First-principles data

| Compound | Space group | measured | Method | Remark | Result |
|---|---|---|---|---|---|
| cubic CsMnF3 | - | ordered moment = 4.77 μB (for Mn, 10 K, neutron powder diffraction) | PBE+U | - | maximum local spin moment 4.553 μ_B; G_VRH 34.53 GPa; Young's modulus (Voigt–Reuss–Hill average) 88.13 GPa; Poisson's ratio (Voigt–Reuss–Hill average) 0.276; v_L (polycrystal) 4.816 km s⁻¹; isotropic aggregate V_S 2.679 km s⁻¹ |
| rhombohedral Li2TaVO6 | R3, No. 146 | - | TPSS | doubtful: it includes the strain energy of another functional's geometry | formation energy -2.48 eV per atom |